[r2SCAN+D3(BJ)] monoclinic S3 Se1 W2 (P21/m), 2D form, 2-layer stack: CBM depth below vacuum = 3.67 eV
[MACE-MPA-0 (machine-learned potential)] Ti4AuC2Sb (P-6m2), neutral Au vacancy, 32-atom cell, from the pure elements: formation energy E_f = 1.72 eV
[r²SCAN] trigonal Al1 Cu1 Mg3 Pt1 Y3 (P3), Al_Mg^×, 27-site supercell: mean radial displacement of the defect's first coordination shell (positive outward) = -0.057 angstrom, largest host-atom relaxation distance = 0.189 angstrom
[HISS] tetragonal B1 Co2 Ge1 Hf1 (I4mm): electronic DOS in a window of about ±0.4 eV centered on the Fermi energy = 0.217 states/eV per atom
[r2SCAN+rVV10] Mg6SiO8 (Fm-3m), neutral Mg vacancy, 60-atom cell: net μ_spin per cell = 2 μB, highest spin moment of any atom = 0.227 μB
[r²SCAN] monoclinic Ag2 Sc2 Se5 Sr2 Te1 (Cm): average distance from Te to its 3 nearest neighbors = 2.880 angstrom, average distance from Se to its 3 nearest neighbors = 2.693 angstrom
[PBEsol+DMFT] cubic Ge1 Sb1 V6 (Pm-3): largest screened d-shell local moment in the paramagnetic phase = 0.240 μB, max. instantaneous d moment = 1.899 μB
[optB86b-vdW] LiNbO3-type ZnTiO3 (R3c), Sc substituting for Zn, 1 in 8 (remark: doubtful: it includes the strain energy of another functional's geometry): energy of substitution = -4.20 eV
[HSE] monoclinic Cl6 H3 K2 Na1 (C2/m): computed bandgap energy = 6.58 eV
[GGA-PBEsol] hexagonal Hf1 N1 (P63/mmc) (remark: doubtful): mean magnitude of the group velocity on the Fermi surface = 5.067 10⁵ m/s
[LDA] orthorhombic Hg1 S2 Zn1 (Pmc21), Cd_Hg, 12.5% Cd-doped: computed max. energy gap near EF = 0.577 eV, computed HOMO-LUMO gap = 0.577 eV
[r²SCAN] tetragonal Ag6 O8 S1 Si1 (I41/amd), Ta_Ag (5-fold site), site fraction 1/12: energy of substitution = -1.96 eV
[r²SCAN] monoclinic Cs1 I4 Rb1 Tl2 (P2/m), K_Cs, site fraction 1/4: a-axis length = 8.929 angstrom, unit-cell edge length b = 5.144 angstrom, c = 8.930 angstrom, mean dopant-site bond length (CN = 6) = 3.597 angstrom, atomic volume change ΔΩ/Ω0 = -1.669 %
[HSE] orthorhombic Ni5 P1 Pt6 (001) (Immm), film thickness 5.7 Å: computed bandgap energy = 0.00 eV
[LDA] tetragonal Ir1 Ru1 Si2 Sr1 (100) (I-4m2), film thickness 8.3 Å: electronic DOS in a window of about ±0.2 eV centered on the Fermi energy = 0.599 states/eV per atom
[r²SCAN] C54-TiSi2: average volume per atom = 14.0 Å³ per atom; vs measured: volume = 14.14 Å³/atom (diffraction)
[r²SCAN] tetragonal Ru2 Ti3 (P4/mmm), Ti_Ru^× (site 2 of 2), 40-site supercell: electronic DOS in a window of about ±0.4 eV centered on the Fermi energy = 0.648 states/eV per atom
[r²SCAN] cubic O1 Zr4 (Pm-3m), V_O^×, 40-site supercell: mean radial displacement of the defect's first coordination shell (positive outward) = -0.007 angstrom, largest host-atom relaxation distance = 0.020 angstrom
[r2SCAN+rVV10] Ni3Sn2Sb2 (Cm), (010) surface, 10.1 Å film: vacuum work function = 4.68 eV
[r²SCAN] tetragonal Br2 Cs2 I4 Nb1 (I4/mmm), V_Cs^×, 36-atom cell, chemical potentials of the pure elements: formation energy E_f = 3.18 eV
[HSE12] rhombohedral Al1 As1 In6 P6 (R3m): computed max. energy gap near EF = 1.528 eV, computed HOMO-LUMO gap = 1.528 eV
[MACE-MPA-0 (machine-learned potential)] V5Si3 (P63/mcm), As substituting for Si, 1 in 12: energy of substitution = 0.20 eV
[HISS] Al3 Pd1 Sr1, thin film exposing the (100) face, t ≈ 13 Å, outermost Al atoms replaced with Ga: computed bandgap energy = 0.00 eV
[BEEF-vdW] rhombohedral Ni (0001) (R-3m), film thickness 12.0 Å: vacuum work function = 5.23 eV; vs measured: Ni (Fm-3m): work function = 5.35 eV
[r²SCAN] CrAl3 (P63/mmc), (0001) surface, 6.8 Å film (remark: doubtful): surface energy per unit area = 1.10 J m⁻²
[HSE] Cd4HgTe5 (I-4m2), (100) surface, 9.2 Å film: computed direct band gap = 1.889 eV; vs measured: bulk Cd4HgTe5 (alloy, F-43m): band gap = 1.05 eV (300 K, optical transmission)
[GGA-PBEsol] InSb-IV (Cmcm), Sc_In (site 1 of 2), site fraction 1/12: a-axis length = 5.952 angstrom, unit-cell edge length b = 6.253 angstrom, c = 17.27 angstrom, mean dopant-site bond length (CN = 8) = 3.140 angstrom, atomic volume change ΔΩ/Ω0 = -1.127 %
[optB88-vdW] trigonal Pd2 Se3 Sn1 (P-3), He_i^×, 36-atom cell, chemical potentials of the pure elements (remark: doubtful: it includes the strain energy of another functional's geometry): formation energy E_f = 0.92 eV
[DD-RSH-CAM] tetragonal C1 Si7 (I-42m), V_Si^× (site 2 of 3), 32-site supercell: computed HOMO-LUMO gap = 0.079 eV
[r²SCAN] hexagonal Au1 Mn4 N2 Ni1 (P-6m2), Pd_Ni, site fraction 1/4: electronic DOS in a window of about ±0.4 eV centered on the Fermi energy = 0.551 states/eV per atom, spin polarization near the Fermi level = -4.75 %, net μ_spin per cell = 54.13 μB, highest spin moment of any atom = 3.351 μB
[r²SCAN] tetragonal Au3 In4 Sn2 (I-4m2), C_i^×, 45-atom cell, chemical potentials of the pure elements (remark: doubtful): formation energy E_f = 3.75 eV
[vdW-DF3-opt1] rhombohedral Cl6 Cu2 In1 Tl1 (R-3): computed max. energy gap near EF = 1.196 eV, computed HOMO-LUMO gap = 1.196 eV